Simulation summary

rhombohedral La2NP (R-3m, #166) by PBE (remark: doubtful) -> density of states within about 0.2 eV of the Fermi level 0.105 states/eV per atom
tetragonal Ge3C (P-4m2, #115) by PBEsol -> density of states within about 0.2 eV of the Fermi level 0.118 states/eV per atom
trigonal CuPdCo (P-3m1, #164), +0.75% (0001) biaxial strain by PW91 -> density of states within about 0.2 eV of the Fermi level 0.940 states/eV per atom, spin polarisation near the Fermi level -63.45 %, largest spin moment on one atom 1.788 μB
hexagonal PdCo (P-6m2, #187), uniaxial [0001] strain of +1.5% by r2SCAN -> density of states within about 0.2 eV of the Fermi level 0.963 states/eV per atom, mean Fermi velocity 3.618 10⁵ m/s, spin polarisation near the Fermi level -73.75 %, largest spin moment on one atom 2.118 μB, energy relative to the unstrained cell 2.491 meV/atom, uniaxial stress, positive in tension 3.958 GPa [observed: unstrained Co0.5Pd0.5 (alloy, Fm-3m): ordered moment 1.97 μB (for Co, magnetic diffuse neutron scattering)]
Ag4CuInSn2 (Pm) by PBE -> density of states within about 0.2 eV of the Fermi level 0.316 states/eV per atom
monoclinic SnZrAs2I2 (P2/m, #10) by optB86b-vdW -> density of states within about 0.2 eV of the Fermi level 0.583 states/eV per atom
TaVNb2S8, sheet, +2.4% biaxial strain in its plane by WC -> density of states within about 0.2 eV of the Fermi level 0.558 states/eV per atom, spin polarisation near the Fermi level 28.86 %, largest spin moment on one atom 1.368 μB
PbTiPBr, nanosheet, in the ZrPbPBr lattice by PBEsol -> density of states within about 0.2 eV of the Fermi level 0.653 states/eV per atom, spin polarisation near the Fermi level 12.54 %, largest spin moment on one atom 0.241 μB